First-principles data

Within HSEsol, VNbSe4 (space group P21/c) (no spin) is found to have a calculated E_gap of 0.00 eV.
ordered Sc0.5In0.5N (space group R-3m) (-2.4% biaxial strain in the (0001) plane) was studied in r²SCAN, where its calculated E_gap equals 2.09 eV.
Within DFT-LDA, W3Mo4 (space group R3m) is found to have a calculated E_gap of 0.00 eV.
Within GGA-PBEsol, MnFeCo6 (space group P4/mmm) is found to have a calculated E_gap of 0.00 eV.
Within GGA-PBE, CePd2P2 (space group I4/mmm) is found to have a calculated E_gap of 0.00 eV.
Within r2SCAN+D3(BJ), BiTeF (space group P63mc) is found to have a calculated E_gap of 1.32 eV.
Measurements on BaZrO3 (Pm-3m) find a band gap of 5.0 eV (perovskite, powder, optical spectroscopy). Within DFT-LDA, cubic BZO (space group Pm-3m) is found to have a calculated E_gap of 3.10 eV.
Within GGA-PBEsol, RuPd2NiSi4 (space group Pm) (+2.4% uniaxial strain along [100], other dimensions held) is found to have a calculated E_gap of 0.00 eV.
Ge2N2O (space group Cmc21) was studied in GGA-PBEsol, where its calculated E_gap equals 2.66 eV.
BaPbHfZrO6 (space group Pmmm) (-2% uniaxial strain along [010]) was studied in HSE06@PBE, where its calculated E_gap equals 4.59 eV.
Within GGA-PBE, ferruccite (sodium fluoborate) (space group Cmcm) (+3.6% shear strain between [010] and [001]) is found to have a calculated E_gap of 7.83 eV.
SnGeSi2O8 (space group P2/m) (+3% uniaxial strain along [010]) was studied in r²SCAN, where its calculated E_gap equals 2.62 eV.
ScGe2NbO6 (space group Amm2) was studied in RPBE, where its calculated E_gap equals 2.90 eV.
Mg3S2Se (space group I-4m2) was studied in HSE06+D3(BJ), where its calculated E_gap equals 4.02 eV.
Within GGA-PBE, Ca2FeSbO6 (space group P21/m) (+3% biaxial strain in the (100) plane) (remark: not the ground state) is found to have a calculated E_gap of 0.00 eV.
Fe3NiSb3As5 (space group Pm) was studied in r²SCAN, where its calculated E_gap equals 0.00 eV.
Experiment gives unstrained Ti (P63/mmc) a band gap of 0 eV (a metal, no gap). Within LAK, Ti (space group Fm-3m) (-3% biaxial strain in the (110) plane) is found to have a calculated E_gap of 0.00 eV.
SrCuOS (space group Pmmm) (on the lattice of CaCuOS) was studied in GGA-PBE, where its calculated E_gap equals 0.00 eV.
Measurements on ZnS (F-43m) find a band gap of 3.8 eV (sphalerite, p-type). zinc-blende ZnS (space group F-43m) was studied in PBE0@PBE, where its calculated E_gap equals 3.90 eV.
Within HSE06@PBE, WMo3S4Se4 (space group P3m1) (+5.4% shear strain between [11-20] and [1-100]) is found to have a calculated E_gap of 0.88 eV.
Within GGA-PBE, TiSiC2 (space group P63mc) (on the lattice of HfSiC2) is found to have a calculated E_gap of 1.11 eV.
Within SCAN, HfZr2TiO8 (space group I-4) (+3% biaxial strain in the (001) plane, other dimensions held) is found to have a calculated E_gap of 3.63 eV.
As measured, RbF (Fm-3m) has a band gap of 10.4 eV. Within DFT-LDA, rocksalt rubidium fluoride (space group Fm-3m) is found to have a calculated E_gap of 5.76 eV.
Within r²SCAN, ScLuGa2O6 (space group P-3m1) is found to have a calculated E_gap of 3.13 eV.
Within MS2, HfZrO4 (space group P-4m2) (+3% uniaxial strain along [110], other dimensions held) is found to have a calculated E_gap of 4.31 eV.
As measured, unstrained MoP (P-6m2) has a band gap of 0 eV (a metal, no gap). Within r²SCAN, molybdenum phosphide (MoP) (space group P63/mmc) (+1.5% biaxial strain in the (10-10) plane) is found to have a calculated E_gap of 0.00 eV.
Measurements on BP (sphalerite) find a band gap of 2.1 eV (298 K, approximate). boron phosphide (BP) (space group Fmm2) was studied in GFN1-xTB (tight binding), where its calculated E_gap equals 0.41 eV.
LiBeAs (space group P4/nmm) was studied in GGA-PBE, where its calculated E_gap equals 1.01 eV.
Within DFT-LDA, WSTe (space group P3m1) is found to have a calculated E_gap of 0.00 eV.
InAgBr2 (space group R3m) (at 1 GPa) was studied in GGA-PBEsol, where its calculated E_gap equals 1.32 eV.
Pb4Sb2S5Te2 (space group R-3m) was studied in vdW-DF-cx, where its calculated E_gap equals 0.24 eV.
Hg2AsI (space group P3m1) was studied in HSE, where its calculated E_gap equals 0.00 eV.